Calculated properties

r²SCAN+U predicts that MnAs2O4 in I-4 has a net moment of 0.00 μB per atom. DFT (PBE) gives MnCl2 in R-3m, No. 166 a volume of 26.7 Å³ per atom. hybrid DFT (HSE06) predicts that LuS2 in P21/c has a calculated band gap of 1.22 eV. DFT (r2SCAN) gives Ca2TiRuO6 in P2_1/c, No. 14 a density of 4.80 g/cm³, an energy above competing phases of 5 meV/atom, a cohesive energy of 5.98 eV/atom and a states at Fermi level of 0.26 per eV per atom. DFT (PBE) predicts that HoPt3 in Pm-3m, No. 221 has an energy of formation of -1.03 eV per atom. hybrid DFT (HSE06) predicts that Li2Mn3Te4 in I-42m, No. 121 has an energy of formation of -0.87 eV per atom. DFT (r2SCAN) gives Rb2Nb3Re3Te6 in P-6, No. 174 a shear modulus of 17 GPa and a Young's modulus of 41 GPa. DFT (r2SCAN) predicts that Cs3CoS3 in P6_3/m, No. 176 has a largest atomic moment of 2.51 μB, a magnetisation of 0.00 T and a lead of parallel spins over the best other order of -2.1 meV per magnetic atom. r²SCAN+rVV10 gives CaFeSi in P4/nmm, No. 129 a density of 3.61 g/cm³, an energy above competing phases of 61 meV/atom, a cohesive energy of 4.35 eV/atom and a states at Fermi level of 0.10 per eV per atom. DFT (r2SCAN) gives LiAuHfTe3 in P2_1/m, No. 11 a calculated least direct gap of 0.63 eV. DFT (r2SCAN) predicts that NbMo2CoB3 in Cmcm, No. 63 has a density of 8.50 g/cm³, an energy above competing phases of 12 meV/atom, a cohesive energy of 6.42 eV/atom and a states at Fermi level of 0.45 per eV per atom. hybrid DFT (HSE06) predicts that BaZnSn2Se6 in P1, No. 1 has a calculated least direct gap of 2.12 eV. TASK predicts that Lu3ScO6 in R-3 has a calculated excess of the least direct gap over the band gap in TASK of 0.00 eV. DFT (PBE) gives La2CuInS5 in Cmc2_1, No. 36 an energy of formation of -1.41 eV per atom. r²SCAN+U gives Ce3U2O10 in Immm, No. 71 a density of 8.54 g/cm³, an energy above competing phases of 15 meV/atom and a states at Fermi level of 0.69 per eV per atom. DFT (r2SCAN) predicts that CeNi3Si2 in Cmmm, No. 65 has a volume of 13.8 Å³ per atom. r²SCAN+U+rVV10 fit to orders gives RbMnBr3 in Pm-3m, No. 221 a magnon bandwidth by the fit to orders of 12 meV, a Curie-Weiss temperature by the fit to orders of -170 K and a magnon speed by the fit to orders of 5.6 km/s. DFT (r2SCAN) predicts that GdAlSi in I41md has a largest atomic moment of 7.16 μB, a magnetisation of 0.00 T, a size of the spin polarisation at Fermi level of 0.0 % and a lead of parallel spins over the best other order of -31 meV per magnetic atom. DFT (PBE) gives ReO2 in Pa-3, No. 205 a bulk modulus of 269 GPa. DFT (PBE) gives GdPtCu4 in F-43m, No. 216 a net moment of 1.22 μB per atom. r²SCAN+rVV10 predicts that Sn2Sb2Te5 in P-3m1, No. 164 (gap: HSE06, wavelength: 589, thickness: 500) has a calculated Kane energy of the transition across the least direct gap of 0.57 eV. r²SCAN+rVV10 gives MnZr2NS2 in P-3m1, No. 164 an energy of formation of -1.57 eV per atom. DFT (PBE) gives Sr4Fe3ZrO12 in Im-3 a net moment of 0.60 μB per atom. DFT (PBE) gives TaRe in Pm-3m a shear modulus of 147 GPa and a Young's modulus of 375 GPa. DFT (PBE) predicts that pyrite-type IrSe2 has a volume of 18.8 Å³ per atom. In the lab, IrSe2 (Pnma) shows a volume of 19.35 Å³/atom (diffraction). r²SCAN+rVV10 gives Li2BaSnS4 in I-42m, No. 121 a net moment of 0.00 μB per atom. r²SCAN+U predicts that Y2Mo2O7 in I41/a has a volume of 12.4 Å³ per atom. In the lab, Y2Mo2O7 (Fd-3m) shows a volume of 12.17 Å³/atom (diffraction). r²SCAN+rVV10 gives CsRb2Bi in Fm-3m, No. 225 a volume of 45.0 Å³ per atom. hybrid DFT (HSE06) predicts that RbSnF3 in P6_3mc, No. 186 has a calculated least direct gap of 5.64 eV, a density of 2.98 g/cm³ and an energy above competing phases of 51 meV/atom. DFT (r2SCAN) predicts that Fe2GeSi in P2_1, No. 4 has a net moment of 0.00 μB per atom. Measurements on FeSi0.5Ge0.5 (alloy, cubic FeSi type, P213) find a saturation moment per atom of 0.1 μB (polycrystal, 5 K, spontaneous moment, SQUID magnetometry). r²SCAN+rVV10 predicts that CrCl2 in Immm has a largest atomic moment of 3.37 μB, a magnetisation of 0.00 T and a lead of parallel spins over the best other order of -14 meV per magnetic atom. Experimentally, CrCl2 (distorted rutile, Pnnm) has an ordered moment of 3.86 μB (for Cr). an optimally tuned hybrid (PBE-based) gives Rb2Li2GeO4 in P-1, No. 2 a tuned share of exact exchange at short range of 29.2 % and a spread of the Wannier function that it's tuned on of 1.96 Å².